Calculated properties

kesterite Cu2BeSnS4
functional: r2SCAN+rVV10
volume per atom: 18.2 Å^3/atom

(110)-oriented Hf5Se4 surface (space group No. 87)
functional: RPBE
DFT-RPBE adsorption energy E_ads of H: -0.37 eV
ΔE_OH* (RPBE): -1.39 eV
ΔE_H* − ΔE_OH* from RPBE: 1.02 eV

AlGeSe3 (space group P-31m)
functional: r2SCAN+rVV10
mass per unit volume: 4.76 g/cc
formation energy with respect to competing phases: 12 meV per atom
crystal binding energy relative to isolated atoms: 3.81 eV/atom

Ba2BiInSe5 (space group No. 36)
functional: r2SCAN+rVV10
particle elongation (Gibbs–Wulff construction): 1.02

Na2CdSnS4 (space group No. 31)
functional: DFT (r2SCAN)
volume per atom: 26.9 Å^3/atom

(131)-oriented TiAl2 surface (space group No. 65)
functional: RPBE
DFT-RPBE adsorption energy E_ads of N: -1.63 eV

(10-10)-oriented wurtzite gallium mononitride surface (space group No. 186)
functional: r2SCAN+rVV10
electron affinity at the semilocal level: 3.66 eV
E_vac − E_VBM (semilocal DFT): 6.01 eV
measured: electron affinity = 4.06 eV ((10-10) face, scanning tunnelling spectroscopy in vacuum); GaN (P63mc): ionisation energy = 7.5 eV (p-type; sum of electron affinity and band gap)

lithium nickel orthosilicate (space group No. 31)
functional: DFT (r2SCAN)
shear modulus μ: 52 GPa
Young's modulus: 132 GPa

Ba2HoSbO6 (space group No. 225)
functional: hybrid DFT (HSE06)
remark: 4f levels left out
calculated minimum direct energy gap: 5.72 eV

(100)-oriented ZrFeCo surface (space group No. 74)
functional: DFT (r2SCAN)
specific surface energy: 2.34 J/m2

V6CoGa (space group No. 200)
functional: DFT (r2SCAN)
formation energy from the elements: -0.18 eV/atom

(11-1)-oriented Al2Ge2O7 surface (space group No. 15)
functional: G0W0 from r2SCAN, with the vacuum from r2SCAN
EA (G0W0, most stable surface): 2.97 eV
IP (G0W0, most stable surface): 9.99 eV

Bi3Ta12MoO36 (space group No. 1)
functional: hybrid DFT (HSE06)
calculated E_g: 3.05 eV

SrO2 (space group Pnma)
functional: G0W0 from r2SCAN
bandgap calculated with G0W0: 5.86 eV

(311)-oriented Ta3Co3C surface (space group No. 227)
functional: DFT (r2SCAN)
specific surface energy: 2.90 J/m2

LiSc3Te4 (space group No. 139)
functional: r2SCAN+rVV10
bulk modulus B_0: 60 GPa

scheelite-type lead tungsten oxide
functional: r2SCAN+rVV10
bulk modulus B_0: 81 GPa
measured: bulk modulus = 66 GPa (powder, equation of state fitted to measured pressure-volume data)

(100)-oriented Rh6AgIn5 surface (space group No. 65)
functional: DFT (r2SCAN)
specific surface energy: 1.47 J/m2

(001)-oriented rhodium monosilicide surface (space group No. 14)
functional: DFT (r2SCAN)
work function Φ: 4.61 eV

Cu2GaBSe4 (space group No. 82)
functional: DFT (r2SCAN)
calculated E_g: 1.27 eV

D03 Ta3W (space group Fm-3m), (111) surface
functional: DFT (r2SCAN)
work function Φ: 3.90 eV

NaAg4F5 (space group No. 139)
functional: hybrid DFT (HSE06)
calculated minimum direct energy gap: 2.41 eV

PbFeV5O11 (space group No. 36)
functional: r2SCAN+U
remark: the magnetic order is undecided
net spin moment: 0.17 μ_B/atom

Cs12Hg11GeSb12Se36 (space group No. 8)
functional: hybrid DFT (HSE06)
volume per atom: 34.5 Å^3/atom